{"formula": "Ti3BiTe(001) surface", "sg": "P21/m", "case": "slab: large", "xc": "RPBE", "ΔE_COOH* (RPBE) [eV]": -1.08, "ΔE_HCOO* (RPBE) [eV]": -2.54, "RPBE adsorption energy difference (COOH minus HCOO) [eV]": 1.461}
{"formula": "Ti2Si3", "sg": "Fmmm", "xc": "r2SCAN", "particle elongation (Gibbs–Wulff construction)": 1.15, "flatness of the minimum-surface-energy crystal shape": 1.11, "percentage area of the main crystallographic form in the equilibrium habit [%]": 37, "weighted surface energy of the Wulff shape [J/m2]": 1.483, "formation energy of a 5 nm nanoparticle [eV/atom]": -0.377, "Wulff shape sphericity Ψ": 0.95}
{"formula": "stannite Cu2HgGeS4(001) surface", "xc": "RPBE", "remark": "relaxed again to a volume 9% larger than its try's", "RPBE ΔE_ads(*H) [eV]": 0.90, "ΔE_OH* (RPBE) [eV]": 1.42, "E_ads(H) − E_ads(OH) (RPBE) [eV]": -0.52}
{"formula": "ScAl2Ge2", "sg": "P-3m1", "xc": "r2SCAN", "ρ_calc [g/cm^3]": 4.23, "E_hull (compound itself excluded from the hull) [meV/atom]": 13, "crystal binding energy relative to isolated atoms [eV/atom]": 4.17, "total density of states (TDOS) at EF [per eV per atom]": 0.36}
{"formula": "Pb31RuSe32", "sg": "Fmm2", "xc": "r²SCAN+rVV10", "ΔHf [eV/atom]": -0.62}
{"formula": "Hf3CuGa3(130) surface", "sg": "Cmcm", "xc": "r2SCAN", "work function φ [eV]": 4.29}
{"formula": "KBa2O(001) surface", "sg": "Cmme", "xc": "r2SCAN", "remark": "on (001), next to Ba", "DFT-r2SCAN reaction barrier for NH3 dissociation starting from the free molecule and clean surface [eV]": 0.53, "Ea(NH3* dissociation, r2SCAN) [eV]": 1.05, "ETS(NH3 dissociation, r²SCAN) [eV]": 0.532}
{"formula": "Co2Be(103) surface", "sg": "I4/mmm", "xc": "r2SCAN", "γ_surf [J/m2]": 2.57}
{"formula": "Cu2WO4", "sg": "P-1", "xc": "HSE06", "calculated band gap [eV]": 2.35, "measured": "Cu2WO4 (P1): band gap 1.97 eV (powder, diffuse reflectance)"}
{"formula": "Ag2MgO4", "sg": "I41/amd", "xc": "r²SCAN+U+rVV10", "net spin moment [Bohr magnetons per atom]": 0.00}
{"formula": "CaBi2O6", "sg": "P-31m", "case": "(0001) surface", "xc": "r2SCAN", "γ_surf [J/m2]": 0.72}
{"formula": "TlDyS2", "sg": "R-3m", "xc": "HSE06", "remark": "4f levels left out", "calculated band gap [eV]": 2.05}
{"formula": "In5As3Se3", "sg": "Pmm2", "xc": "HSE06", "calculated band gap [eV]": 0.86}
{"formula": "PbSn2As2(01-15) surface", "sg": "R-3m", "xc": "r²SCAN+rVV10", "γ_surf [J/m2]": 0.48}
{"formula": "Ti8Sb", "sg": "R-3", "xc": "r2SCAN", "shear modulus μ [GPa]": 51, "elastic modulus [GPa]": 132}
{"formula": "TaGa", "sg": "Cmcm", "xc": "RPBE", "RPBE ΔE_ads(*O) [eV]": -0.81, "ΔE_CO* (RPBE) [eV]": -1.22, "E_ads(O) − E_ads(CO) (RPBE) [eV]": 0.41}
{"formula": "UFeIr2(111) surface", "sg": "P4/mmm", "xc": "r2SCAN", "remark": "on (111), with the saddle 0.47 eV below the gas", "DFT-r2SCAN reaction barrier for H2O dissociation starting from the free molecule and clean surface [eV]": 0.00}
{"formula": "MoTeSe", "sg": "P-3m1", "xc": "DD-RSH-CAM with spin-orbit coupling", "calculated Eg^dir − Eg (DD-RSH-CAM) [eV]": 0.61}
{"formula": "Cs3IrF7", "sg": "P4/mbm", "xc": "r2SCAN", "remark": "the magnetic order is undecided", "largest local moment [μB]": 0.51, "magnetisation μ0M [T]": 0.05, "energy by which FM order is favored over the best competing order [meV per magnetic atom]": 0.0}
{"formula": "TaMo3Ga2C2", "sg": "P3m1", "xc": "r2SCAN", "shear modulus μ [GPa]": 101, "elastic modulus [GPa]": 261}
{"formula": "CuV5O12", "sg": "C2/m", "xc": "r²SCAN+U", "shear modulus μ [GPa]": 61, "elastic modulus [GPa]": 154}
{"formula": "Ca8La8Mn7Fe8GeO48", "sg": "P1", "xc": "r²SCAN+U", "ΔHf [eV/atom]": -2.72}
{"formula": "FeAlO3(0001) surface", "sg": "R-3", "xc": "r2SCAN", "γ_surf [J/m2]": 1.26}
{"formula": "Sr2IrNbO6", "sg": "P21/c", "case": "NM calculation", "xc": "r2SCAN", "volume per atom [A^3/atom]": 12.6}
{"formula": "ErNiSn(201) surface", "sg": "Pnma", "case": "NM calculation", "xc": "r2SCAN", "γ_surf [J/m2]": 1.35}
{"formula": "CsSrP", "sg": "P4/nmm", "case": "gap: HSE06, wavelength: 589, thickness: 500", "xc": "r2SCAN", "calculated Kane parameter Ep for the transition across the lowest direct bandgap [eV]": 0.57}
{"formula": "gadolinium trichloride (GdCl3)", "sg": "Cmcm", "xc": "an estimate of Ce³⁺'s light (r²SCAN+U ΔSCF and a learned potential's force constants, scaled to measurement)", "est. Ce(III) 5d-to-4f transition energy in emission [eV]": 3.24}
{"formula": "LiMgAlSe3", "sg": "Cm", "xc": "r2SCAN", "ΔHf [eV/atom]": -1.31}
{"formula": "GaTiTaO6", "sg": "P42nm", "xc": "G0W0 from r²SCAN (with r²SCAN's spin-orbit coupling added)", "calculated Eg^dir (G0W0+SOC) [eV]": 3.73, "calculated Eg,dir − Eg (G0W0+SOC) [eV]": 0.00}
{"formula": "Pd6CuSb", "sg": "Fm-3m", "xc": "r2SCAN", "calculated band gap [eV]": 0.00}
{"formula": "MgAl2GeN4(102) surface", "sg": "I-42m", "xc": "PBEsol", "γ_surf [J/m2]": 2.17}
{"formula": "Rb2Mn2C12O12·2H2O", "sg": "P21/c", "xc": "r²SCAN, with faces that a learned potential relaxed and DFT didn't", "formation energy of a 5 nm nanoparticle from MLIP-relaxed slabs (no DFT relaxation) [eV/atom]": -1.070}